Ba2NbO6Y in I4/m by HSE06 → calculated band gap 4.60 eV; vs experiment: Ba2NbO6Y (Fm-3m): band gap 3.8 eV (powder, diffuse reflectance)
MoO3 in P212121 by HSE06 → calculated lowest direct bandgap 3.63 eV, calculated electronic band gap Eg with SOC included 3.52 eV, density ρ 4.82 g/cc, decomposition energy ΔEd (compound minus competing phases) 89 meV per atom; vs experiment: MoO3 (orthorhombic alpha-MoO3, Pnma): smallest direct gap 3.2 eV (nanostructure, diffuse reflectance spectroscopy); MoO3 (orthorhombic layer structure, Pbnm, Pnma): density 4.709 g/cm³ (298 K, from lattice parameters); MoO3 (orthorhombic layered, Pnma): band gap 3.0 eV
pyrite-type As2Pd by r2SCAN → E_form -0.35 eV per atom
Ba10Ge7O3 in P-6m2 by r2SCAN, for the best-conducting or the mean polarisation (remark: above a zero of ε1 at 0.63 eV that is too damped to count) → lowest plasmon energy ħω_p (highest-conductivity or averaged polarization) 8.99 eV
O14V2W3 in P21/m by r2SCAN+U → density ρ 5.85 g/cc, decomposition energy ΔEd (compound minus competing phases) 19 meV per atom
CuScTe2 in P3m1 by r2SCAN → density ρ 5.82 g/cc, decomposition energy ΔEd (compound minus competing phases) 32 meV per atom, E_coh per atom 4.01 eV per atom
CNTh2 in R-3m by r2SCAN → volume 18.4 Å3/atom
Ca2Ge4Mg3Pb2S16Tl2 in I-42d, temperature: 300, mass of: Ca, mass: 207.2 by Boltzmann equation in r2SCAN, with Ca's mass set to 207.2 → relative coherence contribution to the lattice thermal conductivity at 300 K (BTE, r2SCAN, one element's mass changed) 47.48 %, 4-phonon to total scattering rate ratio τ_4ph⁻¹/τ_tot⁻¹ for heat-carrying modes with one element's mass rescaled (phonon BTE, r2SCAN, 300 K) 15.2 %, κ-weighted median phonon MFP at 300 K with mass substitution on one element (Boltzmann transport, r2SCAN meta-GGA) 33.2 nm, κL along a at 300 K (BTE, r2SCAN, one element's mass modified) 0.47 W/(m K), b-direction κph at 300 K from the Peierls–Boltzmann equation at the r²SCAN level, with one element assigned a different atomic mass 0.47 W/(m K), κph ∥ c (300 K, phonon BTE, DFT-r2SCAN, modified mass for one element) 0.54 W/(m K)
Sc3Tc8Zr in P3m1, (01-11) facet by r2SCAN → surface energy 2.49 J/m^2
GeHfPd in F-43m, (110) facet by r2SCAN → surface energy 2.09 J/m^2
O6ReTl3 in P-1 by HSE06 → calculated band gap 2.84 eV
Al2As4BeSi in I-4 by r2SCAN → magnetization M 0.00 μB per atom
ErITe in Pmmn by full matrix elements in PBEsol, on HSE06's bands → electron mobility μe (full matrix elements) 22 cm2/V·s
ordered Sr0.5Ca0.5V2O4 in C2, element: Sr by harmonic phonons in HSE06 (with PBEsol+U's Born charges) → per-axis RMS thermal displacement of Sr atoms at 0 K from HSE06 0.0357 Å, per-axis RMS thermal displacement of Sr atoms at 298 K from HSE06 0.065 Å
AgCuMgGeTe4 in I-4 by r2SCAN → modulus of rigidity 17 GPa, elastic modulus 46 GPa
Fe3Pd2Se12Si in C2/c by r2SCAN → E_form -0.30 eV per atom